Calculated properties

Task: estimate the r2SCAN meta-GGA result for Ti₃VO₈ (#115) (uniaxial [001] strain of +3%).
Answer: net magnetization 0.08 μB per atom

Q: What does DFT (PBE) give for perovskite SrCoO₃ (-1.6% equibiaxial strain in (001))?
A: The net magnetization is 0.52 μB per atom.
Experiment gives unstrained SrCoO3 (cubic perovskite, Pm-3m) a saturation moment per atom of 0.5 μB.

Q: What does r2SCAN meta-GGA give for MnPtSb (F-43m)?
A: The net magnetization is 1.38 μB per atom.
As measured, it has a saturation moment per atom of 1.32 μB (ground state).

Task: estimate the DFT (PBEsol) result for NiGeC (F-43m) (on the lattice of NiSiC).
Answer: net magnetization 0.00 μB per atom

Q: What does HSE06 hybrid DFT give for Li4MnCo3O8 (R-3m) (-3% biaxial strain in the (0001) plane, other dimensions held)?
A: The net magnetization is 0.12 μB per atom.

Q: What does DFT-LDA give for VNb₂TaO₈ (#35)?
A: The net magnetization is 0.24 μB per atom.

Q: What does DFT (PBEsol) give for NaMn₂InTe₄ (#121)?
A: The net magnetization is 0.00 μB per atom.

Task: estimate the PBE+U result for KCdMn₂F₇ (#74).
Answer: net magnetization 0.00 μB per atom

Task: estimate the LDA+U result for TiVO₄ (#7) (uniaxial [001] strain of +0.5%).
Answer: net magnetization 0.17 μB per atom

Q: What does r2SCAN meta-GGA give for MnB2 (P6/mmm) (-0.8% biaxial strain in the (0001) plane)?
A: The net magnetization is 0.00 μB per atom.
In experiments on unstrained MnB2 (AlB2 type, P6/mmm), the saturation moment per atom is 0.0833 μB (bulk magnetic measurements).

Task: estimate the DFT (PBE) result for rutile FeF2 (P42/mnm) (on the lattice of MnF2).
Answer: net magnetization 0.00 μB per atom
As measured, FeF2 (amorphous) has a saturation moment per atom of 1.3 μB (film, approximate; saturated at high field, below 21 K, magnetization).

Task: estimate the WC result for ErAl2 (Fd-3m).
Answer: net magnetization 0.81 μB per atom
Measurements on it find a saturation moment per atom of 2.37 μB (C15).